Simulation summary

| compound | space group | lab value | theory | V/N [Å³/atom] |
|---|---|---|---|---|
| zinc(II) selenide | R3m | ZnSe (F-43m): volume 22.76 Å³/atom (diffraction) | Stillinger-Weber (force field) | 22.8 |
| BiSbWO6 | Cm | - | PET-OMAD-S (machine-learned potential) | 13.5 |
| CaLaAgTe3 | P21/m | - | PET-OMat-S+D3(BJ) (machine-learned potential) | 30.1 |
| Sn3Pb3S4Se2 | Cm | - | GGA-PBEsol | 25.5 |
| Fe6InGe | P4/mmm | - | SevenNet-l3i5 (machine-learned potential) | 13.1 |
| VNb2Ta4 | P21/m | - | GGA-PBEsol | 17.0 |
| ScHfGe2Sb2 | Imma | - | GGA-PBEsol | 20.4 |
| In4AuPd3Zr4Mg4 | P-43m | - | r²SCAN | 19.5 |
| NiYLa2 | Pnma | - | GGA-PBEsol | 27.3 |
| Cu4Ag4Al | Cm | - | PET-OMat-S (machine-learned potential) | 14.8 |
| HfZrS2Se2 | C2/m | - | r²SCAN+rVV10 | 24.2 |
| Cu5Zn4Sn | P4/mmm | - | MACE-MPA-0 (machine-learned potential) | 14.1 |
| Zn2MoTiZr2 | Cmmm | - | GGA-PBEsol | 17.0 |
| Co5Rh4 | I4/mmm | - | MACE-MPA-0 (machine-learned potential) | 12.7 |
| AlWMoNb3 | Cm | - | GGA-PBEsol | 16.5 |
| MnCu2In | Fm-3m | volume 15.02 Å³/atom (diffraction) | GGA-PBEsol | 14.1 |
| Cd2SeTe | Pmn21 | - | bond-order (force field) | 30.6 |
| RhTeS2 | R-3m | - | MACE-MPA-0 (machine-learned potential) | 22.1 |
| SiGeS2 | C2 | - | rev-vdW-DF2 | 25.0 |
| AlCu3Ni | R3m | - | EAM (force field) | 12.6 |
| monoclinic lanthanum tantalate | P21/c | volume 13.63 Å³/atom (diffraction) | MACE-MPA-0 (machine-learned potential) | 14.0 |
| Al6Ag2Ni3Co | I4mm | - | r²SCAN | 13.1 |
| Ba6Zn6Ge3Sn2Si | P-62m | - | r²SCAN | 28.9 |
| GaAl3In3P2As5 | Cm | - | r²SCAN+D3(BJ)-ATM | 24.1 |